## N5 O3 Ra1 Ti5 Zr1 [#139]
DFT (r2SCAN) results
volume: 11.8 Å³ per atom

## C2 Ta1 Zr1 [#166]
DFT (LDA) results
volume: 11.5 Å³ per atom

## Au3 Cu1 Ti4 [#99]
DFT (r2SCAN) results
volume: 16.2 Å³ per atom

## As1 Cu1 Rb2 [#63]
DFT (r2SCAN) results
volume: 31.1 Å³ per atom

## La7YBi7IO32 [P1], no spin
DFT (r2SCAN) results
volume: 14.7 Å³ per atom

## Co2 O6 Ru1 [#148]
r2SCAN+rVV10 results
volume: 10.2 Å³ per atom

## Ge1 N1 Zr3 [#63]
DFT (r2SCAN) results
volume: 16.9 Å³ per atom

## As5 Ni6 Te3 [#164]
DFT (r2SCAN) results
volume: 18.1 Å³ per atom

## Cs2 O4 U1 [#55]
r2SCAN+rVV10 results
volume: 20.8 Å³ per atom

## Al1 Li1 O8 V4 [#82]
r2SCAN+U results
volume: 10.1 Å³ per atom

## Bi1 Si1 Zr1 [#139]
r2SCAN+rVV10 results
volume: 21.4 Å³ per atom

## Ta3Ru12Ga10Ge [Amm2]
DFT (r2SCAN) results
volume: 14.1 Å³ per atom

## In3 Pt2 [#164]
r2SCAN+rVV10 results
volume: 19.9 Å³ per atom

## HgGaO2 [C2/m]
DFT (r2SCAN) results
volume: 14.2 Å³ per atom

## O2 Sn1 V1 [#166]
DFT (r2SCAN) results
volume: 13.5 Å³ per atom

## FeVO4 [P3121]
r2SCAN+U results
volume: 16.4 Å³ per atom
observed: FeVO4 (Cmcm): volume 11.86 Å³/atom (diffraction)

## Ca7 Cu16 Ni1 O32 [#5]
r2SCAN+U results
volume: 10.8 Å³ per atom

## B1 Pd2 Pt1 [#20]
DFT (r2SCAN) results
volume: 13.4 Å³ per atom

## Mn1 Ni27 O28 [#12]
r2SCAN+U results
volume: 9.2 Å³ per atom

## Au1 Ba2 I3 [#11]
r2SCANh results
volume: 39.8 Å³ per atom

## Ni11Pt20Cu4Au4Zn3 [Cmmm]
DFT (r2SCAN) results
volume: 13.9 Å³ per atom

## Ir1 O6 Sr2 Ta1 [#194]
DFT (r2SCAN) results
volume: 13.1 Å³ per atom

## Cs1 Hf12 Se4 Te4 [#99], NM calculation
r2SCAN+rVV10 results
volume: 28.6 Å³ per atom

## Ge1 Th1 [#194]
DFT (r2SCAN) results
volume: 28.1 Å³ per atom
observed: Ge1 Th1 (Fm-3m): volume 27.45 Å³/atom (diffraction)

## La1 N3 Ni1 [#12]
DFT (r2SCAN) results
volume: 16.0 Å³ per atom

## Se1 Si3 Ti1 Zr1 [#63]
DFT (r2SCAN) results
volume: 16.6 Å³ per atom

## InV3O8 [P1]
r2SCAN+U results
volume: 12.4 Å³ per atom

## Au38 Rb1 Y18 [#123]
DFT (r2SCAN) results
volume: 21.6 Å³ per atom

## Co1 Ni3 O4 [#221]
r2SCAN+U results
volume: 9.3 Å³ per atom

## As2 Ca4 Cs1 Na1 Si1 [#10]
DFT (r2SCAN) results
volume: 34.3 Å³ per atom

## Al1 Tc2 V3 [#65]
DFT (r2SCAN) results
volume: 13.8 Å³ per atom

## Cd3In3As2PSe3 [Pmm2]
DFT (r2SCAN) results
volume: 28.2 Å³ per atom